Computed values

FrRbAl2F8 [P4/mmm] | r²SCAN | ΔEf -3.6 eV atom⁻¹
Li5Fe3O8 [F222] | r2SCAN+U | ΔEf -1.9 eV atom⁻¹
Na2OsVO6 [C2/m] | r2SCAN+U | maximum local magnetic moment 0.68 Bohr magnetons | magnetization 0.00 T | magnitude of the spin polarization at the Fermi level 0.0 % | FM stabilisation energy against the most favourable competing order -93 meV per magnetic atom
basic copper iodate [Pnma, #62] | r²SCAN | volume 12 Å³/atom [expt.: volume = 12.35 Å³/atom (diffraction)]